Simulation summary

Compound & Symmetry & experiment & Method & Result \\
\hline
Mn3Si & Fm-3m & a = 5.722 Å (DO3) & BEEF-vdW & lattice constant a 5.662 Å \\
rock-salt sodium hydride & - & a = 4.88 Å (rock salt, X-ray diffraction) & revPBE+D3 & lattice constant a 4.697 Å \\
CeRhIn5 & P4/mmm & a = 4.652, c = 7.544 Å (single crystal, single-crystal X-ray diffraction) & r2SCAN+rVV10 & lattice constant a 4.660 Å; lattice constant c 7.491 Å \\
A15 Nb$_3$Pb & - & a = 5.333 Å (diffraction) & vdW-DF3-opt2 & lattice constant a 5.333 Å \\
orthorhombic Cs$_2$CdSn$_3$Se$_8$ & P2$_1$2$_1$2$_1$, no. 19 & a = 7.934, b = 12.734, c = 18.539 Å (293 K, diffraction, on the paper's own axes) & DFT-r2SCAN & lattice constant a 8.061 Å; lattice constant b 13.146 Å; lattice constant c 18.751 Å \\
NaCl-type cerium(III) nitride & - & a = 5.022 Å (powder) & vdW-DF3-opt2 & lattice constant a 5.027 Å \\
celestite (strontium sulphate) & - & a = 8.377, b = 5.35, c = 6.873 Å (diffraction, on the paper's own axes) & r2SCAN+D4 & lattice constant a 8.331 Å; lattice constant b 5.327 Å; lattice constant c 6.858 Å \\
orthorhombic barium manganese tetrafluoride & Cmc2$_1$, no. 36 & a = 4.219, b = 15.098, c = 6.001 Å (245 K, diffraction, on the paper's own axes) & revTPSS & lattice constant a 4.243 Å; lattice constant b 15.228 Å; lattice constant c 5.998 Å \\
monoclinic copper difluoride & - & a = 3.302, b = 4.56, c = 5.352 Å (295 K, powder X-ray diffraction, on the paper's own axes) & DFT-HSE06 & lattice constant a 3.374 Å; lattice constant b 4.572 Å; lattice constant c 5.334 Å; cell angle β 120.39 degrees \\
tetragonal Cr$_5$Ge$_3$ & I4/mcm, no. 140 & a = 9.41, c = 4.78 Å (tetragonal) & DFT-PBEsol & lattice constant a 9.199 Å; lattice constant c 4.645 Å \\
cubic silicon hexaboride & Pm$\bar{3}$m, no. 221 & a = 4.13 Å (diffraction) & RPBE & lattice constant a 4.157 Å \\
cubic calcium boride & Pm$\bar{3}$m, no. 221 & a = 4.154 Å (cubic) & SCAN & lattice constant a 4.127 Å \\
YbFe2O4 & R-3m & a = 3.44, c = 25.2 Å (298 K, powder x-ray diffraction) & r2SCAN+D3 & lattice constant a 3.432 Å; lattice constant c 24.897 Å \\
chalcopyrite silver aluminium diselenide & - & a = 5.968, c = 10.77 Å (chalcopyrite, 298 K) & optB88-vdW & lattice constant a 6.035 Å; lattice constant c 11.018 Å \\
SrHfO3 & Pnma & a = 4.069 Å (perovskite, pseudocubic one-formula cell, on the paper's own axes) & vdW-DF-cx & lattice constant a 5.789 Å; lattice constant b 8.148 Å; lattice constant c 5.755 Å \\
tetragonal EuIrGe$_3$ & I4mm, no. 107 & a = 4.43, c = 10.041 Å (tetragonal BaNiSn3-type, powder XRD) & PBE+D3 & lattice constant a 4.397 Å; lattice constant c 10.040 Å \\
A15 V3Ir & Pm-3n & a = 4.788 Å (A15) & vdW-DF3-opt2 & lattice constant a 4.751 Å \\
spinel cadmium indium oxide & - & a = 9.167 Å (spinel) & DFT-PBE & lattice constant a 9.315 Å \\
rhombohedral Sc$_3$CrO$_6$ & R$\bar{3}$, no. 148 & a = 8.82, c = 10.22 Å & revPBE+D3 & lattice constant a 8.775 Å; lattice constant c 10.192 Å \\
KSb5S8 & Pc & - & MS2 & lattice constant a 8.321 Å; lattice constant b 19.522 Å; lattice constant c 12.157 Å; cell angle β 131.80 degrees \\
orthorhombic PrNi & Cmcm, no. 63 & a = 3.831, b = 10.543, c = 4.369 Å (diffraction, on the paper's own axes) & DFT-PBE & lattice constant a 3.892 Å; lattice constant b 10.749 Å; lattice constant c 4.330 Å \\
orthorhombic strontium diazide & Fddd, no. 70 & a = 6.12, b = 11.546, c = 11.826 Å (single crystal, single-crystal X-ray diffraction, on the paper's own axes) & DFT-PBE & lattice constant a 6.173 Å; lattice constant b 11.639 Å; lattice constant c 12.135 Å \\
Na2In2GeSe6 & Cc & - & LAK & lattice constant a 12.960 Å; lattice constant b 8.215 Å; lattice constant c 13.132 Å; cell angle β 109.14 degrees \\
marcasite-type RuAs2 & Pnnm & a = 5.428, b = 6.183, c = 2.969 Å (diffraction, on the paper's own axes) & vdW-DF3-opt2 & lattice constant a 5.457 Å; lattice constant b 6.211 Å; lattice constant c 2.996 Å \\
infinite-layer LaNiO$_2$ & - & a = 3.958, c = 3.363 Å (infinite-layer tetragonal, 300 K, powder XRD) & HSEsol & lattice constant a 3.930 Å; lattice constant c 3.300 Å \\
orthorhombic caesium lead bromide & - & a = 8.255, b = 11.759, c = 8.207 Å (diffraction, on the paper's own axes) & PBE+D3 & lattice constant a 8.411 Å; lattice constant b 11.758 Å; lattice constant c 8.084 Å \\
tetragonal palladium monoselenide & P4$_2$/mbc, no. 135 & a = 11.565, c = 6.998 Å (153 K, diffraction) & r2SCAN+D3 & lattice constant a 11.628 Å; lattice constant c 7.010 Å \\
anti-CdI2-type ditantalum carbide & - & a = 3.091 Å (α, hexagonal) & AM05 & lattice constant a 3.090 Å; lattice constant c 4.917 Å \\
Tl$_3$AsS$_4$ fangite & - & a = 8.894, b = 10.855, c = 9.079 Å (diffraction, on the paper's own axes) & rVV10 & lattice constant a 8.996 Å; lattice constant b 10.925 Å; lattice constant c 9.213 Å \\
cubic CaFe$_4$Sb$_{12}$ & Im$\bar{3}$, no. 204 & a = 9.171 Å (skutterudite) & vdW-DF3-opt2 & lattice constant a 9.148 Å \\
cubic zinc monosulfide & - & a = 5.436 Å (β (zincblende)) & vdW-DF2 & lattice constant a 5.575 Å \\
olivine-type lithium magnesium orthophosphate & - & a = 10.147, b = 5.909, c = 4.692 Å (diffraction, on the paper's own axes) & r2SCAN+D3 & lattice constant a 10.059 Å; lattice constant b 5.857 Å; lattice constant c 4.655 Å \\